C4Se6 in P2_1/c was studied in HSE06+D3(BJ) (remark: doubtful: it includes the strain energy of another functional's geometry), where its heat of formation equals 0.63 eV/atom.
Co5Hg in Cmmm was studied in DFT (PBEsol), where its density equals 11.55 g/cc, its average distance from each atom to its closest neighbor equals 2.446 Å, its unit cell dimension a equals 3.641 Å, its unit cell dimension b equals 10.70 Å, its c-axis lattice parameter equals 3.654 Å and its average distance from the Co site to the atoms in its nearest-neighbour shell equals 2.669 Å.
NaCP in Cm (pressure: 0.5 GPa) was studied in DFT (r2SCAN), where its cell volume per atom equals 21.6 A^3/atom.
Pb2BO3Br in P321 was studied in MACE-MPA-0 (machine-learned potential), where its elastic constant C44 equals 11.36 GPa, its Poisson's ratio (Hill) equals 0.302, its polycrystalline P-wave velocity equals 2.827 km/s, its shear sound speed (polycrystalline) equals 1.505 km/s and its θ_D^el equals 181.1 K.
Within DFT (PBEsol), CrGeAl2 in I4/mmm is found to have a heat of formation of -0.01 eV/atom.
Within DFT (PBEsol), Ti5Cr in Cmmm (+3% shear deformation between [001] and [010]) is found to have an electronic DOS in a window of about ±0.2 eV centered on the Fermi energy of 1.302 states/eV per atom, an E_strain of 1.879 meV per atom and a shear stress τ of 1.319 GPa.
Within SG4, Ca2LaPt2PdGa3 in Amm2 (pressure: 3 GPa) is found to have a cell volume per atom of 19.3 A^3/atom.
Within hybrid DFT (HSE06), Pb2Hf7O16 in R-3 is found to have a theoretical bandgap energy of 4.52 eV.
Within hybrid DFT (HSE06), CaSiOSe2 in P2_12_12_1 is found to have a cell volume per atom of 22.5 A^3/atom.
Within MACE-MPA-0 (machine-learned potential), KSc2NbO6 in R3 (remark: without LO-TO splitting) is found to have a highest-frequency Γ mode without LO–TO splitting of 663 cm-1.
Mg2CuAlS4 in I-42m was studied in hybrid DFT (HSE06), where its theoretical minimum vertical band gap equals 3.516 eV and its directionally averaged hole effective mass (harmonic mean) equals 1.408 m_0.
Within DFT (PBEsol), BaSr3Zr4O12 in P-42m ((001) biaxial strain, ε = +0.5%) is found to have a cell volume per atom of 14.0 A^3/atom.
InGaAl5As7 in R3m was studied in DFT (PBEsol) (remark: doubtful), where its static relative permittivity equals 12.9.
Cd2ZnSSe2 in Cmc21 (+2.4% uniaxial strain along [100], other dimensions held) was studied in r2SCAN50, where its theoretical bandgap energy equals 4.43 eV.
Within DFT-LDA, Al in Fm-3m is found to have a cell volume per atom of 15.6 A^3/atom. In the lab, it shows a volume of 16.60 Å³/atom (diffraction).
Within SevenNet-l3i5 (machine-learned potential), HfPd2NiGe2 in P-4m2 is found to have a heat of formation of -0.51 eV/atom.